| Crystal | Space group | Case | measured | Method | Remark | Result |
|---|---|---|---|---|---|---|
| L10 NiFe | P4/mmm, no. 123 | at p = 3 GPa | NiFe (alloy, Fm-3m) at ambient pressure: ordered moment = 2.6 μB (for Fe, neutron diffuse scattering) | r²SCAN | - | N(E) within ~0.2 eV of E$_F$ 0.537 states/eV per atom; avg. Fermi velocity v$_F$ 5.547 10⁵ m/s; spin polarization near E$_F$ -51.99 %; maximum local spin moment 2.822 μB |
| MoSiC2 | P63mc | - | - | GGA-PBEsol | - | ΔE$_f$ 0.28 eV atom⁻¹ |
| GaAl$_2$N$_3$ | P3m1, no. 156 | in the unit cell of InAl$_2$N$_3$ | GaAl2N3 (alloy, P63mc): band gap = 4.87 eV (film, optical transmittance and reflectance) | revPBE | - | calculated band gap 2.26 eV |
| Pb$_4$S$_2$SeTe | Cmmm, no. 65 | - | - | GGA-PBEsol | - | ΔE$_f$ -0.46 eV atom⁻¹ |
| gray tin (Sn) | - | - | Sn (diamond cubic (alpha-Sn), Fd-3m): highest zone-centre phonon = 198 cm⁻¹ (film, 300 K, Raman spectroscopy) | CHGNet 0.3.0 (machine-learned potential) | without LO-TO splitting | highest Γ-point phonon frequency 137 cm-1 |
| Hf$_2$MoRu$_3$Si$_3$ | Amm2, no. 38 | - | - | GGA-PBEsol | - | ΔE$_f$ -0.79 eV atom⁻¹ |
| KBiS$_2$ | R-3m, no. 166 | P2/m site ordering, fraction of unlike pairs = 50% | KBiS2 (R-3m): band gap = 1.55 eV (powder, diffuse reflectance) | HSE06@PBE | - | calculated band gap 2.14 eV |
| Cs$_3$CuO | P6$_3$/mmc, no. 194 | uniaxial [1-100] strain of -0.5% | - | GGA-PBEsol | doubtful | uniaxial stress (+ tensile, − compressive) -0.030 GPa |